{"compound": "KLiCu2Br4", "space_group": "#23", "system": "+1% strain applied along the [010] axis", "method": "hybrid DFT (HSE06)", "lattice parameter a [Å]": 6.813, "unit cell dimension b [Å]": 8.132, "unit cell dimension c [Å]": 8.548, "crystal density [g/cc]": 3.456, "mean nearest-neighbour (NN) spacing [Å]": 2.470, "shortest bond length from Cu to its first coordination sphere [Å]": 2.282}
{"compound": "MgRh2NiC", "space_group": "#123", "method": "DFT (r2SCAN)", "lattice parameter a [Å]": 4.045, "unit cell dimension c [Å]": 3.763, "crystal density [g/cc]": 8.114, "mean nearest-neighbour (NN) spacing [Å]": 2.114, "shortest bond length from Mg to its first coordination sphere [Å]": 2.762, "longest Mg–X distance (X = first-shell neighbor) [Å]": 2.860}
{"compound": "IrAgCu3", "space_group": "Cm", "method": "DFT (r2SCAN)", "lattice parameter a [Å]": 4.641, "unit cell dimension b [Å]": 2.680, "unit cell dimension c [Å]": 10.83, "crystal density [g/cc]": 12.22, "mean nearest-neighbour (NN) spacing [Å]": 2.584, "cell angle beta (conventional cell) [degrees]": 98.22}
{"compound": "InGa5AlSb7", "space_group": "#160", "method": "DFT (r2SCAN)", "lattice parameter a [Å]": 4.386, "unit cell dimension c [Å]": 75.17, "crystal density [g/cc]": 5.342, "mean nearest-neighbour (NN) spacing [Å]": 2.667}
{"compound": "Ruddlesden-Popper Ba2SnO4", "space_group": "#139", "method": "DFT (r2SCAN)", "lattice parameter a [Å]": 4.162, "unit cell dimension c [Å]": 13.31, "crystal density [g/cc]": 6.587, "mean nearest-neighbour (NN) spacing [Å]": 2.236, "shortest bond length from Sn to its first coordination sphere [Å]": 2.072, "longest Sn–X distance (X = first-shell neighbor) [Å]": 2.081, "measured": "a = 4.13, c = 13.27 Å (diffraction); Ba2SnO4 (I4/mmm): density 6.4 g/cm³ (nanostructure, experimental, nanocrystalline powder, hydrostatic in toluene)"}
{"compound": "YBiO2I2", "space_group": "#99", "system": "+2% isotropic strain within the (001) plane", "method": "r²SCAN+D3(BJ)", "lattice parameter a [Å]": 4.033, "unit cell dimension c [Å]": 9.087, "crystal density [g/cc]": 6.557, "mean nearest-neighbour (NN) spacing [Å]": 2.658, "shortest bond length from O to its first coordination sphere [Å]": 2.270, "longest O–X distance (X = first-shell neighbor) [Å]": 2.345}
{"compound": "Y2Ag2Se3S", "space_group": "#8", "system": "at p = 2 GPa", "method": "DFT (r2SCAN)", "lattice parameter a [Å]": 14.90, "unit cell dimension b [Å]": 4.124, "unit cell dimension c [Å]": 7.029, "crystal density [g/cc]": 5.636, "mean nearest-neighbour (NN) spacing [Å]": 2.619}
{"compound": "BaSrCuO2Se", "space_group": "#139", "system": "+1.5% isotropic strain within the (001) plane", "method": "DFT (r2SCAN)", "lattice parameter a [Å]": 5.699, "unit cell dimension c [Å]": 14.37, "crystal density [g/cc]": 5.685, "mean nearest-neighbour (NN) spacing [Å]": 2.455, "shortest bond length from Ba to its first coordination sphere [Å]": 2.720, "longest Ba–X distance (X = first-shell neighbor) [Å]": 2.720}
{"compound": "AuCu2SbS4", "space_group": "#121", "method": "DFT (r2SCAN)", "lattice parameter a [Å]": 5.527, "unit cell dimension c [Å]": 10.81, "crystal density [g/cc]": 5.771, "mean nearest-neighbour (NN) spacing [Å]": 2.338, "shortest bond length from Au to its first coordination sphere [Å]": 2.495, "longest Au–X distance (X = first-shell neighbor) [Å]": 2.495}
{"compound": "Cs2AgTaSe4", "space_group": "Fddd", "method": "DFT-PBEsol", "lattice parameter a [Å]": 6.034, "unit cell dimension b [Å]": 14.45, "unit cell dimension c [Å]": 25.06, "crystal density [g/cc]": 5.291, "mean nearest-neighbour (NN) spacing [Å]": 2.737, "shortest bond length from Ag to its first coordination sphere [Å]": 2.613}
{"compound": "Cu2SiS2Te", "space_group": "#44", "system": "at p = 12 GPa", "method": "DFT (r2SCAN)", "lattice parameter a [Å]": 3.745, "unit cell dimension b [Å]": 10.80, "unit cell dimension c [Å]": 5.296, "crystal density [g/cc]": 5.378, "mean nearest-neighbour (NN) spacing [Å]": 2.185, "shortest bond length from S to its first coordination sphere [Å]": 2.079}
{"compound": "TlTaF6", "space_group": "#166", "method": "DFT (r2SCAN)", "lattice parameter a [Å]": 7.754, "crystal density [g/cc]": 6.122, "mean nearest-neighbour (NN) spacing [Å]": 2.037}